Simulation summary

DFT-PBEsol predicts that MgMnRu4Ga2 (P4/mmm, no. 123) (P4/mmm order with 33% unlike pairs) has a net magnetic moment μ of 0.26 μ_B/atom.

optPBE-vdW gives LaRuSbO6 (P312, no. 149) a net magnetic moment μ of 0.22 μ_B/atom.

v2-sregTM gives FeAl (iron monoaluminide) (Pm-3m, no. 221) a net magnetic moment μ of 0.34 μ_B/atom.

DFT-HSE06 predicts that W2VSnS8 (P3m1, no. 156) has a net magnetic moment μ of 0.09 μ_B/atom.

DFT-PBEsol gives CrGeAl2 (I4/mmm) (+1.8% shear strain between [100] and [001]) a net magnetic moment μ of 0.00 μ_B/atom.

DFT-r2SCAN gives SrRhAg2F8 (I-4m2, no. 119) (at 2 GPa) a net magnetic moment μ of 0.08 μ_B/atom.

DFT-HSE06 predicts that Fe3Cu4 (R3, no. 146) has a net magnetic moment μ of 1.30 μ_B/atom.

DFT-r2SCAN predicts that Sr2FePbO6 (I4/m) (remark: not the ground state) has a net magnetic moment μ of 0.40 μ_B/atom.

DFT-HSE06 gives Tl2LiTiCl6 (P-3m1, no. 164) (on the lattice of K2LiTiCl6) a net magnetic moment μ of 0.10 μ_B/atom.

In the lab, Fe3Sn (P63/mmc) shows a net moment of 1.7 μB/atom (at 2 K, by SQUID magnetometry, on a single crystal). DFT-HSE06 gives Fe3Sn (P63/mmc, no. 194) (+1% uniaxial strain along [1-100]) a net magnetic moment μ of 2.10 μ_B/atom.

rev-vdW-DF2 gives Mn2GeBr6 (P-31m, no. 162) a net magnetic moment μ of 1.11 μ_B/atom.

Experimentally, CoPt3 (Pm-3m) has a saturation moment per atom of 0.61 μB. LDA+SOC predicts that CoPt3 (Pm-3m, no. 221) has a net magnetic moment μ of 0.64 μ_B/atom.